PBE gives intermetallic Au₂Na (space group Fd3̄m) an electronic DOS in a window of about ±0.2 eV centered on the Fermi energy of 0.244 states/eV per atom.
PET-MAD-S 1.6 (machine-learned potential) gives HgGeO3 (space group R32) (-2% biaxial strain in the (0001) plane) a V/N of 11.4 Å³/atom.
optB86b-vdW predicts that intermetallic Cr₂CoPb (space group Fm3̄m) has a total magnetic moment per atom of 1.78 Bohr magnetons per atom.
In the lab, Zr3GeO8 (I-42m) shows a volume of 10.91 Å³/atom (diffraction). rigid-ion Morse (force field) gives Zr₃GeO₈ (space group Cm) a V/N of 13.3 Å³/atom.
PBEsol gives intermetallic AuCu₂ (space group I4/mmm) (uniaxially strained by +1% along [110]) a V/N of 13.3 Å³/atom.
Tersoff (force field) gives hexagonal-diamond Ge a single-crystal elastic constant C44 of 53.63 GPa.
PBE+D3(BJ) gives ZnHgCl4 (space group P-4m2) a V/N of 26.4 Å³/atom.
WC predicts that beta-Ge₃N₄ (biaxial ε∥ = -2.4%, (0001) plane) has a V/N of 12.2 Å³/atom.
PET-OMat-S (machine-learned potential) predicts that Mn4SiGe3 (space group R3) (+1.5% biaxial strain in the (11-20) plane) has a V/N of 13.5 Å³/atom.
PBE predicts that lanthanum palladium bismuth antimonide (LaPdBiSb) (space group P4/nmm) has a density of 8.837 g/cc, a mean distance to the closest neighbouring atom of 3.017 Å, a lattice parameter along the a axis of 4.624 Å, a lattice parameter c of 10.13 Å and an average Pd-site bond length (12 nearest neighbors) of 3.109 Å.
PBEsol predicts that osmium cadmium silicide (Os₄Cd₃Si₃) (space group C2/m) has a V/N of 14.9 Å³/atom.
PBEsol predicts that ordered W₀.₅Mo₀.₅O₃ (space group P4mm) (remark: doubtful: the gap is so narrow that the bands may be crossed or inverted) has a theoretical direct gap Eg,dir of 0.117 eV.
PBE predicts that lanthanum yttrium cobalt phosphide (LaYCo₄P₄) (space group C2/m) has a theoretical band-gap energy of 0.00 eV.
PBE gives Sn2Pb3Si3 (space group R3m) (-1% biaxial strain in the (0001) plane) a V/N of 31.9 Å³/atom.
MACE-MPA-0 (machine-learned potential) gives barium tin titanium oxide (Ba₂SnTiO₆) (space group P4/mmm) an E_f of -2.76 eV per atom.
PET-MAD-S 1.6 (machine-learned potential) predicts that magnesium cadmium zinc telluride (Mg₂CdZn₃Te₆) (space group P3m1) has a min. optical phonon freq. at Γ (imag. as negative) of 20.35 cm^-1.
PBE predicts that barium strontium zirconium oxide (BaSrZr₂O₆) (space group P4/mmm) (biaxial ε∥ = -1.5%, (001) plane) has an orientationally averaged effective hole mass (harmonic average) of 1.211 m0.
Experiment gives PbTiO3 (tetragonal perovskite, P4mm) a highest zone-centre phonon of 626.8 cm⁻¹ (ceramic, 300 K, unpolarised Raman). RPBE predicts that cubic perovskite PbTiO₃ (remark: without LO-TO splitting) has an ω_max(Γ) of 454 cm^-1.
BLYP+D3 gives NaMg4LaSb4 (space group P2/m) (on the lattice of NaMg4LaBi4) an orientationally averaged effective hole mass (harmonic average) of 0.251 m0.
r2SCAN predicts that a sheet of Bi₃AsSe₆ (+2.4% uniaxial strain along the shortest lattice vector) has an effective mass of electrons of 0.14 m0.
When unstrained SiO2 (P42/mnm) is measured, the optical gap is 8.75 eV (single crystal, 290 K, optical absorption threshold). PBE+D3 gives orthorhombic tridymite (SiO₂) (space group C222₁) (uniaxially strained by +1% along [010]) a theoretical direct gap Eg,dir of 5.552 eV.
PBEsol gives Zn₃S₂Se (space group Imm2) ((010) in-plane biaxial strain of -3%, no out-of-plane cell relaxation) a mean distance to the closest neighbouring atom of 2.295 Å, a smallest first-neighbour distance of zinc of 2.278 Å and a maximum first-shell bond length around zinc of 2.395 Å.
r2SCAN gives ordered Zr₀.₅Ti₀.₅N (space group R3̄m) an E_f of -1.94 eV per atom.
PET-OMat-S (machine-learned potential) gives intermetallic MnInAl (space group Fmmm) (biaxial ε∥ = -2.4%, (010) plane) an energy difference ΔE with respect to the unstrained lattice of 13.84 meV/atom and a mean biaxial stress (tension positive) of -4.686 GPa.